With rev-vdW-DF2, we obtain for α-cristobalite GeO2 [P41212] a reciprocal of the direction-averaged inverse hole effective mass of 2.526 mₑ.
With PBE, we obtain for Fe2CuSb [I-42m, No. 121] an atomic volume of 15.1 Å3/atom.
With PBE, we obtain for cubic Ba2BiTaO6 (ε_biax = -0.8% in the (001) plane) an atomic volume of 16.1 Å3/atom.
With PBE+D3(BJ), we obtain for spinel CdAl2O4 [Fd-3m, No. 227] a me* of 0.29 mₑ.
With PBE, we obtain for CdZnS2 [P3m1, No. 156] (ε_biax = +4.5% in the (0001) plane) (remark: doubtful) a static relative permittivity of 11.7.
With MACE-MPA-0 (machine-learned potential), we obtain for B2NP [P-4m2, No. 115] (remark: doubtful: it relaxed to a cell whose proportions differ from the given one's by over 8%; without LO-TO splitting) a maximum zone-center phonon frequency (no LO-TO splitting) of 607 cm^-1.
Calculations on In4PAs2Sb [Cm] (-2.25% biaxial strain in the (001) plane) with revPBE+D3(BJ) yield a computed VBM–CBM gap of 0.00 eV.
Calculations on SnAl2HfO6 [P4/mmm] with PBE yield a C33 of 312.3 GPa, a C44 of 126.3 GPa, a Poisson's ratio from the Hill-averaged bulk and shear moduli of 0.249, a longitudinal sound velocity vl (polycrystalline) of 6.947 km s⁻¹, a transverse acoustic velocity vT in polycrystalline form of 4.018 km s⁻¹ and an elastic Debye temperature θD of 610.0 K.
Calculations on ZnHgS2 [P-4m2, No. 115] (uniaxial [100] strain of -0.75%) with GW (G₀W₀@PBE) yield a computed VBM–CBM gap of 1.13 eV.
With GLLB-SC, we obtain for HfCl4 [P2/c, No. 13] (uniaxial [001] strain of -1%) a me* of 2.44 mₑ.
Calculations on ScNbC2 [R-3m, No. 166] (+1% (0001) biaxial strain, out-of-plane dimension fixed) with PBEsol yield a mean distance to the closest neighbouring atom of 2.250 Å, a distance from carbon to the closest atom in its first coordination shell of 2.228 Å and a distance from C to its farthest first-shell neighbor of 2.316 Å.
Calculations on Cu2GePBi [P4mm] with rSCAN yield a computed VBM–CBM gap of 0.00 eV.
Calculations on Sr2SnTiO6 [P4/mmm, No. 123] with MACE-MPA-0 (machine-learned potential) yield a formation enthalpy of -2.81 eV/atom.
Calculations on Au [Fm-3m, No. 225] with PBEsol yield a C44 of 37.15 GPa, a Poisson's ratio from the Hill-averaged bulk and shear moduli of 0.432, a longitudinal sound velocity vl (polycrystalline) of 3.305 km s⁻¹, a transverse acoustic velocity vT in polycrystalline form of 1.140 km s⁻¹ and an elastic Debye temperature θD of 150.2 K. When it is measured, the C44 is 42 GPa (cubic, single crystal, 296.5 K), the Poisson's ratio is 0.42 (hard drawn), the longitudinal speed of sound is 3.24 km/s (polycrystal, 295 K), the transverse speed of sound is 1200 m/s, or 1.2 km/s (293 K, hard-drawn) and the Debye temperature is 164 K (calorimetric, low temperature).
With rev-vdW-DF2, we obtain for Ru2Cl3Br3 [Amm2] (+3% uniaxial strain along [100], other dimensions held) a density of states within about 0.2 eV of the Fermi energy of 0.803 states/eV per atom, a strain energy Es of 6.026 meV atom⁻¹ and a longitudinal stress in uniaxial tension (+) or compression (−) of 2.685 GPa.
With PET-OMat-S (machine-learned potential), we obtain for CGeSi [Imma, No. 74] a formation enthalpy of 0.66 eV/atom.
Calculations on WReS2Te2 [P-6m2, No. 187] with PBEsol (remark: doubtful: it includes the strain energy of another functional's geometry) yield a formation enthalpy of -0.13 eV/atom.
With PBE, we obtain for SnGe9Si6 [P3m1] (-1.2% biaxial strain in the (0001) plane) a strain energy Es of 3.182 meV atom⁻¹ and a mean in-plane normal stress in the tension-positive convention of -1.833 GPa.
Calculations on LuAu2B2C [I4/mmm] (on the lattice of LuNi2B2C) with PBEsol yield a mean distance to the closest neighbouring atom of 1.794 Å and an avg. NN distance at the Au site (4 neighbors) of 2.127 Å.
Calculations on RuSi [P4/nmm, No. 129] with PET-OMAD-S (machine-learned potential) yield a formation enthalpy of -0.53 eV/atom. Measurements on RuSi (phase not stated) find a formation enthalpy of -84.098 kJ/mol.
With SevenNet-0 (machine-learned potential), we obtain for CsLaTi2O6 [P4/mmm] an atomic volume of 12.8 Å3/atom.
With r2SCAN, we obtain for MgZn6O7 [C2/m, No. 12] (uniaxial [010] strain of -2.4%) a me* of 0.24 mₑ.
With PBEsol, we obtain for rock-salt NbC [Fm-3m, No. 225] (ε_biax = +1.6% in the (001) plane) a ρ of 7.711 g cm⁻³, a mean distance to the closest neighbouring atom of 2.213 Å, a distance from niobium to the closest atom in its first coordination shell of 2.213 Å, a distance from Nb to its farthest first-shell neighbor of 2.260 Å and a strain perpendicular to the (001) plane of -0.518 %. Measurements on unstrained NbC (fcc, Fm-3m) find a density of 7.84 g/cm³ (from lattice parameter).
With PBEsol, we obtain for CsRbBiTlCl6 [F-43m, No. 216] a me* of 0.26 mₑ.